Simulation summary

delta-MoN (P63mc) by DFT (r2SCAN) => B_0 345 GPa [experimental value: bulk modulus 345 GPa (powder, synchrotron X-ray diffraction in a diamond anvil cell)]
mercury beryllium chromium fluoride HgBeCrF4 (P4/n) by r2SCAN+rVV10 => D_calc 4.99 g/cm^3, energy above the convex hull of competing phases 84 meV atom⁻¹, cohesive energy per atom 4.32 eV atom⁻¹
BaYb4O5 (C2/m) by DFT (r2SCAN) => D_calc 10.13 g/cm^3, energy above the convex hull of competing phases 45 meV atom⁻¹, cohesive energy per atom 5.48 eV atom⁻¹
sodium tungsten technetium oxide Na2WTcO6 (R3) by DFT (r2SCAN) => volume per atom 13 Å^3/atom
Ag2HgO2 (P41212) by hybrid DFT (HSE06) => computed smallest direct gap 1.39 eV
SrCaMnN3 (Cc) by DFT (r2SCAN) => D_calc 4.08 g/cm^3, energy above the convex hull of competing phases 91 meV atom⁻¹, cohesive energy per atom 4.44 eV atom⁻¹
potassium cobalt oxide K2CoO3 (Cmcm) by r2SCAN+rVV10 => maximum magnetic moment on an individual atom 2.75 μ_B, magnetization 0.00 T, energetic preference for ferromagnetism over the lowest-lying alternative ordering -390.2 meV per magnetic atom
TlHg2SbTe4 (C2) by r2SCAN+rVV10 => net magnetic moment μ 0.0 μB/atom
CaZnOS (P6_3mc) by hybrid DFT (HSE06) => volume per atom 17 Å^3/atom
Mn2V4O13 (C2/m) by r2SCAN+U+rVV10 => net magnetic moment μ 0.0 μB/atom
zircon-type HfSiO4 by DFT (r2SCAN) => electronic contribution to the dielectric constant 3.70, min. optical phonon freq. (Γ point) 144 cm^-1, highest phonon frequency at Γ with the non-analytical term correction 1110 cm^-1 [experimental value: HfSiO4 (phase not stated): electronic permittivity 3.8]
thallium mercury chloride Tl3HgCl5 (Fm-3m) by r2SCAN+rVV10 => volume per atom 36 Å^3/atom
magnesium zirconium oxide Mg2Zr5O12 (P-1) by DFT (PBE) => volume per atom 12 Å^3/atom
sodium magnesium iron fluoride NaMgFeF6 (Pm) by r2SCAN+U => computed smallest direct gap 3.83 eV
intermetallic TaVRe2 (Fm-3m) by DFT (r2SCAN) => ΔH_f -0.4 eV atom⁻¹
YZr2CuGa2 (Cmcm) by DFT (r2SCAN) => shear modulus 49 GPa, Young's modulus (Y) 126 GPa
BiCuP2Se6 (R-3) by r2SCAN+rVV10 (remark: the crystal is unstable) => energy to release solid Se 0.00 eV per Se atom
WCo5P3 (Amm2) by DFT (r2SCAN) => volume per atom 11 Å^3/atom
lithium silver aluminum selenide LiAgAl2Se4 (I-4) by DFT (r2SCAN) => net magnetic moment μ 0.0 μB/atom
rubidium lead fluoride Rb2PbF6 (P-3m1) by DFT (r2SCAN) => ΔH_f -2.6 eV atom⁻¹
ordered Cs0.75Li0.25Pb (P-4m2) by DFT (r2SCAN) => ΔH_f -0.4 eV atom⁻¹
calcium cobalt oxide Ca3Co2O6 (Fdd2), treated as non-magnetic by r2SCAN+U => ΔH_f -2.2 eV atom⁻¹
BaCa2Si3O9 (P-1) by G0W0@r2SCAN, before the exciton => computed QP gap E_g (G₀W₀, no e–h interaction) 7.83 eV
cesium platinum arsenide Cs2PtAs2 (Cmcm) by DFT (PBE) => ΔH_f -0.5 eV atom⁻¹
lithium vanadium oxide LiV4O5 (Pm) by r2SCAN+U => ΔH_f -2.2 eV atom⁻¹
potassium platinum phosphide K2PtP2 (Cmcm) by DFT (PBE) => volume per atom 27 Å^3/atom
AgAuF4 (P4/mcc) by DFT (r2SCAN) => ΔH_f -1.2 eV atom⁻¹
copper oxide CuO (P6_222) by DFT (r2SCAN) => D_calc 6.77 g/cm^3, energy above the convex hull of competing phases 85 meV atom⁻¹, cohesive energy per atom 4.04 eV atom⁻¹ [experimental value: CuO (C2/c): cohesive energy 744.8 kJ/mol (standard enthalpy of atomisation at 298 K); CuO (monoclinic, C2/c): density 6.4 g/cm³ (298 K)]
aluminum antimonide AlSb (F-43m) by DFT (PBE) => volume per atom 30 Å^3/atom [experimental value: volume 28.86 Å³/atom (diffraction)]
YB3O6 (C2) by DFT (r2SCAN) => volume per atom 8 Å^3/atom
intermetallic NdRu2BeGa2 (P4/mmm) by DFT (PBE) (remark: 4f levels left out) => computed energy band gap 0.0 eV
LuAgOSe (R-3m) by hybrid DFT (HSE06) => computed energy band gap 1.1 eV